DFT results

[HSE12s+SOC] PdCoIn4 (P4/mmm) (remark: doubtful: the run may have ended in a false, metastable or unconverged electronic or spin state): mean atomic volume = 22 Å^3/atom
[EAM (force field)] tetragonal Ti4AgAl5 (P4/mmm): mean atomic volume = 17 Å^3/atom
[r2SCAN meta-GGA] tetragonal PtSiGe (P42/mmc): mean atomic volume = 17 Å^3/atom
[PET-OMat-S (machine-learned potential)] monoclinic hexaindium heptasulfide (P21/m), -1.5% biaxial strain in the (010) plane: mean atomic volume = 24 Å^3/atom; vs lab value: unstrained In6S7 (P21/m): volume = 22.86 Å³/atom (diffraction)
[PET-OMat-S (machine-learned potential)] tetragonal TaRu, -1.5% uniaxial strain along [001]: mean atomic volume = 16 Å^3/atom; vs lab value: unstrained TaRu (P4/mmm): volume = 15.37 Å³/atom (diffraction)
[r2SCAN meta-GGA] triclinic Pt3ZnPbSb (P1): mean atomic volume = 20 Å^3/atom
[HSE06 hybrid DFT] hexagonal zirconium dialuminide (P6222): mean atomic volume = 19 Å^3/atom
[PET-OMat-S (machine-learned potential)] cubic Hf2Cu6C (Fm-3m): mean atomic volume = 13 Å^3/atom